First-principles data

compound  symmetry  system  functional  remark  result  expt.
AlLa$_{3}$O$_{6}$  Cmc2$_{1}$, orthorhombic  temperature: 300, mass of: Al, mass: 114.8  Boltzmann equation in r2SCAN, with Al's mass set to 114.8  -  wave-like tunneling fraction of the lattice thermal conductivity at room temperature from the Boltzmann transport equation in r2SCAN with the mass of one element altered 12.95 %; r2SCAN BTE 4ph share of heat-carrying phonon scattering at room temperature with mass substitution on one element 6.9 %; phonon MFP at 50% κ$_{L}$ accumulation at room temperature from the r2SCAN BTE with the atomic mass of one element modified 33.6 nm; κ$_{L}$ along a at room temperature (BTE, r2SCAN, one element's mass modified) 2.76 W m⁻¹ K⁻¹; phonon thermal conductivity along the b axis at room temperature from r²SCAN Boltzmann transport calculations with the mass of one atomic species modified 2.18 W m⁻¹ K⁻¹; lattice thermal conductivity along the c axis at room temperature (BTE, r2SCAN, one element's mass modified) 3.45 W m⁻¹ K⁻¹  -
alpha-B2O3  P3121  -  r²SCAN  -  max. principal κ$_{L}$ (300 K, BTE, r2SCAN) 10.91 W m⁻¹ K⁻¹  -
La5Bi3  P63/mcm  -  r2SCAN+rVV10  -  B$_{0}$ 54 GPa  -
CoPrGe$_{3}$  I4mm, tetragonal  (1 0 0) slab, NM calculation  r²SCAN  -  surface energy per unit area 1.0 J/m²  -
K2NiO2  I4/mmm  temperature: 300, mass of: O, mass: 64.0  Boltzmann equation in r2SCAN+U, with O's mass set to 64  without scattering by spins  r2SCAN+U Boltzmann-transport lattice thermal conductivity κ$_{lat}$ at room temperature, averaged over x, y and z, with the mass of one element artificially changed 2.52 W m⁻¹ K⁻¹; largest eigenvalue of the κ$_{l}$ tensor at room temperature (Peierls–Boltzmann equation, r2SCAN+U, mass of one species rescaled) 2.64 W m⁻¹ K⁻¹; κ$_{lat}$ along the lowest-conductivity axis (T = 300 K, BTE, r²SCAN+U, mass of one atomic species changed) 2.46 W m⁻¹ K⁻¹; ratio of κ$_{ph}$ in the most conductive direction to that in the least conductive at room temperature with one element assigned a different mass (BTE, r2SCAN with Hubbard U) 1.07; r2SCAN+U BTE mean phonon thermal conductivity κ$_{ph}$ at room temperature with no isotope disorder and the mass of one element substituted 2.53 W m⁻¹ K⁻¹; r²SCAN+U phonon BTE thermal conductivity in the a direction at room temperature with a modified mass for one atomic species 2.46 W m⁻¹ K⁻¹  -
In$_{2}$CaP$_{2}$  P6$_{3}$/mmc, hexagonal  -  Boltzmann equation in r2SCAN+rVV10  -  proportion of κ$_{L}$ due to wave-like phonon tunnelling at room temperature (Boltzmann equation, r2SCAN) 1.70 %; κ$_{L}$ anisotropy (max/min) at room temperature from the r²SCAN phonon BTE 1.15; r2SCAN BTE phonon thermal conductivity κ$_{ph}$ in the direction of poorest heat conduction at room temperature 5.99 W m⁻¹ K⁻¹; average phonon linewidth-to-frequency ratio at room temperature from the Boltzmann transport equation with r2SCAN 1.47 %; average lattice thermal conductivity at room temperature (r2SCAN+rVV10) 6.6 W m⁻¹ K⁻¹  -
Y$_{3}$Si$_{5}$  P$\bar{6}$2c, hexagonal  -  r²SCAN  -  theoretical density 4.21 g cm⁻³; E$_{hull}$ (compound itself excluded from the hull) -4 meV/atom; cohesive energy per atom 5.19 eV/atom; density of states at the Fermi level 0.29 per eV per atom  -
niobium iron antimonide  F$\bar{4}$3m, cubic  -  DD-r2SCANH with spin-orbit coupling  -  computed band gap E$_{g}$ 1.0 eV  band gap 0.51 eV (at an unstated temperature, from high-temperature transport measurements)
CoZnF$_{6}$  R$\bar{3}$, rhombohedral  -  r2SCAN+U  -  phonon mean free path at 50% cumulative lattice thermal conductivity at room temperature (BTE, r2SCAN+U) 20.2 nm; Γ$_{4ph}$/Γ$_{total}$ of heat-carrying phonons at room temperature (r2SCAN+U, BTE) 9.6 %  -
Y9In3N2  P-3m1  -  r²SCAN  -  atomic volume 24 Å3/atom  -
Ti$_{3}$MgLa$_{2}$Sr$_{2}$O$_{12}$  P1, triclinic  -  r2SCAN, static, by perturbation theory  -  max. static d$_{eff}$ (all polarizations parallel) 4.83 pm/V; static powder d$_{eff}$ 2.66 pm/V  -
pyrochlore yttrium dititanate  -  (3 3 1) slab  r²SCAN  -  surface energy per unit area 1.3 J/m²  -
vanadium(II) oxide  Pmmn, orthorhombic  -  an independent-particle absorption spectrum (r2SCAN+U)  -  photovoltaic efficiency limit for an absorber thickness of 100 nm 2.5 %  -
palmierite-type barium orthovanadate  -  -  HSE06  -  atomic volume 16 Å3/atom  volume 15.70 Å³/atom (diffraction)
Au$_{3}$Rh$_{2}$Y$_{3}$  P$\bar{6}$2m, hexagonal  -  r²SCAN  -  E$_{f}$ -0.9 eV/atom  -
NaErP2S6  P-1  -  r²SCAN  -  E$_{f}$ -1.1 eV/atom  -